{"formula": "Sn2GeSi5", "sg": "P3m1", "xc": "r²SCAN", "remark": "doubtful: it includes the strain energy of another functional's geometry", "energy of formation [eV per atom]": 0.15}
{"formula": "EuLaO3", "sg": "P3m1", "xc": "MACE-MPA-0 (machine-learned potential)", "energy of formation [eV per atom]": -3.22}
{"formula": "CuSbF2Br2", "sg": "Pmn21", "xc": "LDA", "remark": "doubtful: it includes the strain energy of another functional's geometry", "energy of formation [eV per atom]": -1.29}
{"formula": "PtTiS2Se2", "sg": "C2/m", "xc": "MACE-MPA-0 (machine-learned potential)", "remark": "doubtful: it includes the strain energy of another functional's geometry", "energy of formation [eV per atom]": -0.67}
{"formula": "Sn4PbTe5", "sg": "I4/mmm", "xc": "vdW-DF", "energy of formation [eV per atom]": -0.35}
{"formula": "SnBi2ZnO6", "sg": "R3", "xc": "PBEsol", "energy of formation [eV per atom]": -1.45}
{"formula": "MoPt5", "sg": "Cm", "xc": "PBEsol", "energy of formation [eV per atom]": -0.16}
{"formula": "Nb2HfN3", "sg": "Immm", "xc": "PBE", "energy of formation [eV per atom]": -1.32}
{"formula": "CdHgSTe", "sg": "R3m", "xc": "PET-OMat-S (machine-learned potential)", "energy of formation [eV per atom]": -0.28}
{"formula": "TaTiC2", "sg": "P4/mmm", "xc": "PBE", "energy of formation [eV per atom]": -0.84}
{"formula": "β-Si3N4", "sg": "P63/m", "xc": "PBE", "energy of formation [eV per atom]": -1.10, "lab value": "formation enthalpy = -828 kJ/mol (powder, 298.15 K, fluorine combustion calorimetry)"}
{"formula": "BiHgTl2F6", "sg": "Fm-3m", "xc": "revTPSS", "remark": "doubtful: it includes the strain energy of another functional's geometry", "energy of formation [eV per atom]": -1.70}
{"formula": "PbTaCSn", "sg": "P3m1", "xc": "LDA", "remark": "doubtful: it includes the strain energy of another functional's geometry", "energy of formation [eV per atom]": 0.60}
{"formula": "AlTlNP", "sg": "R3m", "xc": "PET-OMAD-S (machine-learned potential)", "energy of formation [eV per atom]": -0.19}
{"formula": "Pt6Ge2Si", "sg": "P-6", "xc": "MACE-MPA-0 (machine-learned potential)", "energy of formation [eV per atom]": -0.44}
{"formula": "Ti2ZrN3", "sg": "Immm", "xc": "MACE-MPA-0 (machine-learned potential)", "energy of formation [eV per atom]": -1.71}